{"compound": "hexagonal MoSSe", "space_group": "#186", "system": "freestanding sheet, 2L", "method": "DFT (LDA)", "direction-averaged hole mass m_h (harmonic mean) [m₀]": 1.061}
{"compound": "Si4Ge3Sn", "space_group": "Pm", "method": "DFT (PBEsol)", "mean nearest-neighbour (NN) distance of germanium for a coordination number of 4 [angstrom]": 2.460}
{"compound": "tetragonal Zn3CdO4", "space_group": "#115", "method": "DFT (PBE)", "length of lattice vector a [angstrom]": 3.346, "lattice parameter c [angstrom]": 9.601}
{"compound": "rhombohedral Ag4SrSb2", "space_group": "#166", "method": "DFT (r2SCAN)", "DOS near E_F (about ±0.4 eV) [states/eV per atom]": 0.134}
{"compound": "trigonal Ge2SiC", "space_group": "#156", "system": "(11-20)-oriented surface, 7.1-Å-thick slab", "method": "r2SCAN+rVV10", "electron affinity [eV]": 4.6}
{"compound": "tetragonal cadmium gallium selenide (CdGa2Se4)", "space_group": "#111", "measured": "CdGa2Se4 (I-4): volume = 25.28 Å³/atom (diffraction)", "method": "MACE-MPA-0 (machine-learned potential)", "cell volume per atom [Å3/atom]": 27}
{"compound": "rhombohedral AlGaO3", "space_group": "#148", "system": "(0001)-oriented surface, 13.3-Å-thick slab", "method": "PET-OMat-S (machine-learned potential)", "surface energy per unit area [J/m2]": 0.9}
{"compound": "monoclinic MoWS2Se2", "space_group": "#6", "system": "freestanding sheet, thickness 1 layer", "method": "r2SCAN+D3(BJ)", "ionisation energy [eV]": 5.7}
{"compound": "monoclinic Ta2O2F3", "space_group": "#15", "system": "neutral vacant Ta site, cell size N_atoms = 28", "method": "DFT (PBE)", "remark": "doubtful", "DOS near E_F (about ±0.4 eV) [states/eV per atom]": 0.314}
{"compound": "monoclinic LuLa5O9", "space_group": "#8", "method": "HSE06@PBE", "calculated largest energy gap near the Fermi level [eV]": 5.674, "calculated energy gap between occupied and unoccupied states [eV]": 5.674}
{"compound": "triclinic In4Sb4SeSTe10", "space_group": "#1", "method": "PET-OMat-S+D3(BJ) (machine-learned potential)", "G_VRH [GPa]": 10.55, "Hill-averaged Young's modulus [GPa]": 28.68, "ω_max(Γ) of the simulation cell [cm-1]": 218.3, "mixing energy relative to In2Sb2SeTe5 and In2Sb2STe5 in the Cm structure [meV/atom]": 0.231, "Poisson's ratio (Hill)": 0.360}
{"compound": "orthorhombic MoWGeSi3", "space_group": "#38", "method": "PET-MAD-S 1.6 (machine-learned potential)", "cell volume per atom [Å3/atom]": 14}
{"compound": "orthorhombic Si5C", "space_group": "#44", "system": "neutral F at an interstitial site, cell size N_atoms = 30", "method": "DFT (r2SCAN)", "DOS near E_F (about ±0.4 eV) [states/eV per atom]": 0.110}
{"compound": "Na2PdC2", "space_group": "P-3m1", "system": "B substituting for C, under -1.2% of biaxial strain in the (0001) plane (on the ordered crystal's own axes), 16.7% B", "method": "DFT (PBEsol)", "length of lattice vector a [angstrom]": 4.405, "lattice parameter c [angstrom]": 5.280, "average distance from the impurity site to its closest neighbour [angstrom]": 1.405, "relative change in volume per atom [%]": 1.026}
{"compound": "rhombohedral InScN2", "space_group": "#166", "system": "(10-10)-oriented surface, 3.8-Å-thick slab", "method": "DFT (PBEsol)", "electron affinity [eV]": 4.0}
{"compound": "NiAs-type chromium antimonide", "space_group": "#194", "system": "(11-20)-oriented surface, 5.9-Å-thick slab", "method": "DFT (PBE)", "work function φ [eV]": 4.3}